DFT results

Q: What does r²SCAN give for Na3CoH6 (space group R-3)?
A: The V/N is 10 Å³/atom.

Q: What does r²SCAN give for Ru₂MoGa (space group Fm3̄m)?
A: The V/N is 14 Å³/atom.

Q: What does r2SCAN+rVV10 give for Na₄SnSb₃ (space group Amm2)?
A: The V/N is 26 Å³/atom.

Task: estimate the HSE result for Li₂BeSbH (space group R3m).
Answer: V/N 15 Å³/atom

Q: What does r²SCAN give for HfTa3C4 (space group Pm-3m)?
A: The V/N is 11 Å³/atom.

Task: estimate the HSE result for Pb₂TeO₅ (space group C2/c).
Answer: V/N 15 Å³/atom
In the lab, Pb2TeO5 (C2/c) shows a volume of 14.66 Å³/atom (diffraction).

Task: estimate the HSE result for KClF2 (space group R-3m).
Answer: V/N 19 Å³/atom

Q: What does r2SCAN+rVV10 give for LaRh₃B₂ (space group P6/mmm)?
A: The V/N is 14 Å³/atom.
Experimentally, LaRh3B2 (P6/mmm) has a volume of 13.63 Å³/atom (diffraction).

Q: What does r²SCAN give for FeBe₃ (space group P6₃/mmc)?
A: The V/N is 9 Å³/atom.

Task: estimate the r²SCAN result for LiSrBr3 (space group P63/mmc).
Answer: V/N 32 Å³/atom

Q: What does r²SCAN give for BaRh6P4 (space group P-6m2)?
A: The V/N is 15 Å³/atom.

Q: What does r2SCAN+rVV10 give for TbThPbBi (space group F4̄3m)?
A: The V/N is 29 Å³/atom.

Q: What does r²SCAN give for YNiH4 (space group Cmcm)?
A: The V/N is 8 Å³/atom.

Task: estimate the GGA-PBE result for YbGa (space group Pm-3m).
Answer: V/N 23 Å³/atom
Experimentally, YbGa (P4/mmm) has a volume of 22.97 Å³/atom (diffraction).

Q: What does r²SCAN give for PON (space group P32)?
A: The V/N is 11 Å³/atom.

Q: What does r²SCAN give for RbKCoH₅ (space group Pmmm)?
A: The V/N is 15 Å³/atom.

Task: estimate the r2SCAN+rVV10 result for LuTaCN (space group P4/nmm).
Answer: V/N 12 Å³/atom

Task: estimate the r²SCAN result for LaSbS (space group Imm2).
Answer: V/N 27 Å³/atom

Q: What does r²SCAN give for VCr2AlC2 (space group P63/mmc)?
A: The V/N is 11 Å³/atom.

Q: What does r2SCAN+rVV10 give for BeGaF₅ (space group C2/c)?
A: The V/N is 12 Å³/atom.

Q: What does HSE give for Ra2PbF6 (space group Imm2)?
A: The V/N is 21 Å³/atom.

Q: What does r²SCAN give for Co₂O₃ (space group R3̄c)?
A: The V/N is 8 Å³/atom.

Q: What does r2SCAN+rVV10 give for YBeI (space group P-3m1)?
A: The V/N is 26 Å³/atom.

Q: What does r2SCAN+rVV10 give for TlPSe₂S (space group Cmmm)?
A: The V/N is 28 Å³/atom.

Task: estimate the r²SCAN result for SrBi₆Te (space group P4/mmm).
Answer: V/N 35 Å³/atom

Task: estimate the r²SCAN result for WRe₂Al (space group Fm3̄m).
Answer: V/N 15 Å³/atom

Q: What does r2SCAN+rVV10 give for HfS₃ (space group P2₁/m)?
A: The V/N is 20 Å³/atom.

Q: What does r2SCAN+rVV10 give for Cu₃NbSe₃S (space group R3m)?
A: The V/N is 22 Å³/atom.

Q: What does r²SCAN give for CuP₂ (space group P2₁/c)?
A: The V/N is 16 Å³/atom.
Measurements on it find a volume of 16.14 Å³/atom (diffraction).

Task: estimate the r²SCAN result for D0a TaNi₃.
Answer: V/N 12 Å³/atom
Experimentally, it has a volume of 12.22 Å³/atom (diffraction).

Q: What does r²SCAN give for NiPtBe2 (space group Fm-3m)?
A: The V/N is 10 Å³/atom.

Q: What does r²SCAN give for YPd₃B₂ (space group P6/mmm)?
A: The V/N is 14 Å³/atom.